DFT results

- CdZnTe2 in R3m, -3% biaxial strain in the (0001) plane, other dimensions held: HSE06@PBE calculated smallest valence-to-conduction band gap at the same k-point 1.738 eV
- Al₉Ga₃N₂ in P-3m1: hybrid DFT (HSE06) (remark: without LO-TO splitting) top zone-centre optical mode 812 cm^-1
- spinel zinc gallium oxide in Fd-3m: GFN1-xTB (tight binding) cell volume per atom 11.7 Å^3/atom
- CaLa₂O₆Rh in R-3, (0001) in-plane biaxial strain of -0.75%: DFT-PBEsol (remark: doubtful: the average over energy may be far from the value at the Fermi level itself, and can even change the other way) electronic DOS in a window of about ±0.2 eV centered on the Fermi energy 0.534 states/eV per atom
- C5H12Cl2N2Pd in P212121: DFT (r2SCAN) calculated band gap 2.45 eV
- NaS₂V in R3m, uniaxial strain ε = +2% along [11-20]: DFT-PBEsol (remark: not the ground state) cell volume per atom 17.7 Å^3/atom [measured: unstrained NaS2V (R3m): volume 16.98 Å³/atom (diffraction)]
- C4Cl3CoO4Si in R3: HSE06+D3 lattice parameter a 10.02 angstrom, unit-cell parameter c 8.971 angstrom, density 1.952 g/cm3, average nearest-neighbor distance ⟨d_NN⟩ 1.469 angstrom, shortest O–neighbor distance in the first coordination shell 1.135 angstrom, maximum first-shell O–neighbour separation r_max 1.142 angstrom
- GaS (gallium monosulfide) in R-3m, uniaxial strain ε = -1.2% along [11-20]: r²SCAN+D3(BJ) cell volume per atom 21.4 Å^3/atom [measured: unstrained GaS (P63/mmc): volume 21.57 Å³/atom (diffraction)]
- C₁₆H₃₀Si₂ in P-1, at 1.5 GPa: HSE06+D3(BJ) (remark: without LO-TO splitting) top zone-centre optical mode 3178 cm^-1
- In₂O₂ScY₅ in Amm2: DFT-PBEsol cell volume per atom 21.1 Å^3/atom
- Ni8Li in I4/mmm: DFT (r2SCAN) bulk modulus B_0 174 GPa
- Cl₄CuGa in I-4: DFT-PBEsol (remark: doubtful; without LO-TO splitting) top zone-centre optical mode 369 cm^-1
- CdIn₂O₄ (cadmium indium oxide) in R3m: DFT (r2SCAN) cell volume per atom 13.9 Å^3/atom [measured: CdIn2O4 (Fd-3m): volume 13.75 Å³/atom (diffraction)]
- Cu₇W in Fm-3m: DFT (r2SCAN) cell volume per atom 12.3 Å^3/atom
- CO₂ (carbon dioxide) in Pnma, at 1 GPa: r²SCAN+D4 calculated smallest valence-to-conduction band gap at the same k-point 7.409 eV
- CoLa₅Sn in P4/mmm, (001) in-plane biaxial strain of -2.4%: hybrid DFT (HSE06) calculated band gap 0.00 eV
- Co₄Ga₃Ge in R-3m: DFT-PBEsol cell volume per atom 11.5 Å^3/atom
- Lu₂O₅Sr₃Te in P4/mmm: TASK orientationally averaged effective hole mass (harmonic average) 0.732 mₑ
- C₂₆H₁₂F₂N₂O₄ in P2₁/c, at 1 GPa: SevenNet-0+D3(BJ) (machine-learned potential) (remark: doubtful: it relaxed to a cell whose proportions differ from the given one's by over 8%) cell volume per atom 9.4 Å^3/atom [measured: C26H12F2N2O4 (P21/c) at ambient pressure: volume 10.64 Å³/atom (295 K, diffraction)]
- K2AuCuSe2 in C2/m: SG4 orientationally averaged effective hole mass (harmonic average) 0.362 mₑ, VRH shear modulus G 6.73 GPa, Young's modulus (Voigt–Reuss–Hill average) 17.72 GPa, VRH Poisson's ratio 0.317, longitudinal sound velocity v_l (polycrystalline) 2.389 km s⁻¹
- AsHf₄Ni in P4/mcc: BEEF-vdW electronic DOS in a window of about ±0.4 eV centered on the Fermi energy 0.875 states/eV per atom
- FeC6Ge2N6 in P-3, at 2 GPa: rev-vdW-DF2 (remark: doubtful: the cells may differ in a second way, such as a distortion that only some of them made, so their differences needn't come from the stated change) cell volume per atom 13.9 Å^3/atom
- AgCo₁₅Sn₄ in P4/mmm: DFT (r2SCAN) (remark: doubtful) bulk modulus B_0 141 GPa
- Ag₄Au₄Pb in I4/mmm: hybrid DFT (HSE06) cell volume per atom 18.7 Å^3/atom